First-principles data

* KMn2H5 in Cmmm: r2SCAN incompressibility 37 GPa
* tetragonal VCo4H5 (vanadium cobalt hydride) in I4/m, tetragonal: PBEsol incompressibility 250 GPa
* cubic FeSe2 (iron selenide) in Pa-3, cubic: r2SCAN incompressibility 124 GPa; vs expt.: FeSe2 (marcasite-type orthorhombic, Pnnm): bulk modulus 121.6 GPa (single crystal, 300 K, single-crystal X-ray microdiffraction in diamond anvil cell)
* cubic Ti-Fe-Zn compound TiFeZn2 in F-43m, cubic: r2SCAN incompressibility 114 GPa
* half-Heusler NiZrGe in F-43m, cubic: r2SCAN incompressibility 150 GPa
* CoNi4AsTe2 in R-3m: r2SCAN incompressibility 108 GPa
* monoclinic Al6Mn4Ni5Ge3O24 in Cm, monoclinic: r2SCAN incompressibility 192 GPa
* tetragonal ScTa2Os5B2 (scandium tantalum osmium boride) in P4/mbm, tetragonal: r2SCAN incompressibility 295 GPa
* tetragonal LaMgGaTe4 (lanthanum magnesium gallium telluride) in I-4, tetragonal: r2SCAN+rVV10 incompressibility 37 GPa
* hexagonal CoPd3As2 (cobalt palladium arsenide) in P-62m, hexagonal: r2SCAN incompressibility 168 GPa
* monoclinic PdSeO3 in P21/m, monoclinic: r2SCAN+rVV10 incompressibility 30 GPa
* NaMgSi3N5 in P21: r2SCAN incompressibility 185 GPa
* orthorhombic Ta-W-Ni compound TaWNi6 in Pmm2, orthorhombic: r2SCAN incompressibility 258 GPa
* tetragonal Sc2TiN3 (scandium titanium nitride) in I4/mmm, tetragonal: r2SCAN incompressibility 235 GPa
* suredaite (SnPbS3): r2SCAN+rVV10 incompressibility 36 GPa
* cubic Na3NbO4 (sodium niobium oxide) in I-43m, cubic: r2SCAN incompressibility 72 GPa